{"compound": "CsRbTe", "space_group": "P4/nmm", "method": "PET-MAD-S 1.6 (machine-learned potential)", "B0 [GPa]": 12}
{"compound": "Rb2SeF4Br2", "space_group": "I4/mmm", "method": "DFT (PBEsol)", "B0 [GPa]": 15}
{"compound": "Mo2RuNi", "space_group": "Pmm2", "method": "MACE-MPA-0 (machine-learned potential)", "B0 [GPa]": 239}
{"compound": "K6O2Te", "space_group": "P-31m", "method": "DFT (PBEsol)", "B0 [GPa]": 15}
{"compound": "Zn5Se2Te3", "space_group": "I-4m2", "method": "Stillinger-Weber (force field)", "B0 [GPa]": 70}
{"compound": "MgPbSSe", "space_group": "C2/m", "method": "DFT (PBEsol)", "B0 [GPa]": 62}
{"compound": "CaSn2Bi", "space_group": "P4/mmm", "method": "DFT (PBEsol)", "B0 [GPa]": 50}
{"compound": "SnGe3S2Se2", "space_group": "R3m", "method": "DFT (r2SCAN)", "remark": "doubtful: it relaxed to a cell whose proportions differ from the given one's by over 8%", "B0 [GPa]": 29}
{"compound": "MgNbIrNi", "space_group": "F-43m", "method": "DFT (PBEsol)", "B0 [GPa]": 192}
{"compound": "Mg2Cd3S4Se", "space_group": "Imm2", "method": "PET-MAD-S 1.6 (machine-learned potential)", "B0 [GPa]": 57}
{"compound": "chalcopyrite CuInS2", "space_group": "I-42d", "experiment": "bulk modulus = 75 GPa", "method": "DFT (PBEsol)", "B0 [GPa]": 76}
{"compound": "Ni2AuCu", "space_group": "P4/mmm", "method": "DFT (PBEsol)", "B0 [GPa]": 199}